DFT results

With r2SCAN+rVV10, we obtain for CsPd4Sb2 [No. 65] a mass density of 7.86 g/cm^3, a signed distance to the hull of all other phases (positive above) of 102 meV per atom, a crystal binding energy relative to isolated atoms of 3.85 eV per atom and a DOS at EF of 0.56 per eV per atom. Calculations on PbS [No. 189] with PBE yield a computed energy gap of 1.24 eV. When PbS (NaCl type, Fm-3m) is measured, the band gap is 0.42 eV. Calculations on NaAg2PS4 [No. 121] with HSE06 yield a computed lowest direct bandgap of 3.24 eV, a mass density of 3.62 g/cm^3 and a signed distance to the hull of all other phases (positive above) of -8 meV per atom. With r²SCAN, we obtain for Li4RuO5 [I4/m] an elastic shear modulus of 75.5 GPa and a tensile modulus of 180 GPa. Calculations on AcO(NO3) [Pmmn] with r2SCANh yield a computed energy gap of 3.80 eV. With r2SCAN+rVV10, we obtain for RbGaSnTe4 [No. 40] a ΔHf of -0.56 eV per atom. With PBE force theorem, Monte Carlo, we obtain for TiFe3Co4 [No. 229] (transition: Curie) a Curie temperature from the magnetic force theorem of 1258 K. With r²SCAN, we obtain for LiAlSi2O6 [P21212] a cell volume per atom of 12.7 Å^3/atom. Experimentally, LiAlSi2O6 (C2/c) has a volume of 9.74 Å³/atom (diffraction). With r2SCAN+U, we obtain for LiFeCrO4 [No. 31] a computed energy gap of 0.00 eV. With r2SCAN+rVV10, we obtain for G-phase Ti6Ni16Si7 a magnetic moment of 0.00 μ_B/atom. With r²SCAN, we obtain for Co4Be3P [No. 123] a cell volume per atom of 8.7 Å^3/atom. Calculations on TbAu2Pb5 [No. 123] with r²SCAN yield a mass density of 12.07 g/cm^3, a signed distance to the hull of all other phases (positive above) of 36 meV per atom and a DOS at EF of 0.40 per eV per atom.